According to r2SCAN-L, AlB2-type UB₂ has a U spin magnetic moment ms of 0.00 Bohr magnetons. According to r²SCAN, BaMgF₄ (Cmc2₁) has an ε_inf of 2.22. According to RPBE, orthorhombic perovskite SrPbO₃ has a V/N of 15.9 Å³ per atom. In the lab, it shows a volume of 14.54 Å³/atom (diffraction). According to BLYP, RbC8 (Fddd) has a V/N of 14.3 Å³ per atom. According to r2SCAN+D3, K3Cr2P3S12 (P21/c) has a computed band gap of 2.16 eV. According to MS2, LaRhO3 (Pnma) has a formation energy of -2.33 eV/atom. At the r2SCANh level, ScNi (Pm3̄m) shows a formation energy of -0.46 eV/atom. In experiments on ScNi (Pm-3m), the formation enthalpy is -89.3 kJ/mol (give or take 0.024, by direct synthesis calorimetry). At the HSE06+D3 level, HgIn₂Te₄ (I4̄2m) (remark: of the electrons alone, at long wavelengths) shows a refractive index n of 3.08 and a birefringence magnitude of 0.0240. At the vdW-DF2 level, CoP₃ (Im3̄) shows an elastic modulus C33 of 252 GPa, an elastic modulus C44 of 96.6 GPa and an elastic modulus C66 of 96.6 GPa. According to G0W0 and the Bethe-Salpeter equation, for the lowest exciton, which may be dark or indirect, hexagonal perovskite Ba₅Nb₄O₁₅ (on the r2SCAN structure) has a computed optical band gap of 3.87 eV. In experiments on it, the band gap is 3.78 eV (powder, diffuse reflectance). At the revPBE level, monoclinic double perovskite Sr₂InNbO₆ shows a formation energy of -2.44 eV/atom. According to HSEsol, Eu2O2(SO4) (C2/c) has a Eu spin magnetic moment ms of 5.88 Bohr magnetons and an O spin magnetic moment ms of 0.05 Bohr magnetons.